Calculated properties

Q: What does r2SCAN give for Mo3Te2O15 [Cc]?
A: The atomic volume is 12.2 A^3/atom.

Q: What does r2SCAN give for TcRh5 [P4/mmm]?
A: The theoretical density is 12.30 g/cm³, the energy relative to competing phases is 47 meV per atom, the atomization energy per atom is 5.63 eV atom⁻¹ and the electronic density of states at the Fermi level N(EF) is 1.01 per eV per atom.

Q: What does r2SCAN give for KWSbO6 [Ima2]?
A: The theoretical density is 5.35 g/cm³, the energy relative to competing phases is -27 meV per atom and the atomization energy per atom is 5.23 eV atom⁻¹.
When KWSbO6 (pyrochlore-related, Fd-3m) is measured, the density is 5.4886 g/cm³ (powder, calculated from X-ray cell).

Task: estimate the r2SCAN+rVV10 result for KSbP2S6 [P21].
Answer: min ω_opt(Γ) 49 1/cm, highest Γ-point phonon frequency including LO–TO splitting 679 1/cm and average frequency ω_avg of the polar lattice vibrations 72 1/cm

Task: estimate the r2SCAN result for KCd4As3 [P4/mmm].
Answer: atomic volume 26.6 A^3/atom
In the lab, KCd4As3 (R-3m) shows a volume of 25.91 Å³/atom (200 K, diffraction).

Q: What does r2SCAN+rVV10 give for anti-PbCl2-type Cs2Se?
A: The calculated Kane energy EP of the lowest direct interband transition is 0.00 eV.

Task: estimate the r2SCAN+rVV10 result for LiCuZrS3 [Cmc21].
Answer: min ω_opt(Γ) 62 1/cm, highest Γ-point phonon frequency including LO–TO splitting 365 1/cm and average frequency ω_avg of the polar lattice vibrations 82 1/cm

Task: estimate the r2SCAN result for GaVO4 [Cmcm].
Answer: heat of formation -2.33 eV atom⁻¹

Q: What does PBE give for CaAg2Si2 [I4/mmm] (wavelength: 633, thickness: 10)?
A: The lowest principal plasma energy is 4.98 eV, the lowest plasmon energy is 13.39 eV, the negative of the ratio of the real to the imaginary part of the permittivity at 633 nm is 0.00, the lightness L* is 72 and the energy width of the hyperbolic regime is 0.00 eV.

Q: What does r2SCAN+U give for FeAlO3 [R3c]?
A: The calculated direct band gap is 2.79 eV.

Q: What does r2SCAN give for InBO3 [R32]?
A: The static dielectric constant is 9.1.

Q: What does r2SCAN give for GaOBr [Pmmn]?
A: The heat of formation is -1.51 eV atom⁻¹.

Task: estimate the r2SCAN+rVV10 result for Be2SnF6 [C2].
Answer: theoretical density 3.59 g/cm³, energy relative to competing phases 27 meV per atom and atomization energy per atom 4.98 eV atom⁻¹

Task: estimate the r2SCAN+rVV10 result for NaLi2Ni2N2 [Cmmm].
Answer: atomic volume 12.5 A^3/atom

Q: What does r2SCAN give for VO2F [Pc]?
A: The theoretical density is 3.30 g/cm³, the energy relative to competing phases is -2 meV per atom and the atomization energy per atom is 5.44 eV atom⁻¹.

Task: estimate the r2SCAN+rVV10 result for Ca2PdH4 [I4/mmm].
Answer: calculated energy band gap 0.00 eV